First-principles data

ZrGeO4 (I41/a) (+2.25% uniaxial strain along [001]) was studied in PBEsol, where its volume equals 10.5 Å³ per atom. When unstrained ZrGeO4 (I41/a) is measured, the volume is 10.41 Å³/atom (diffraction).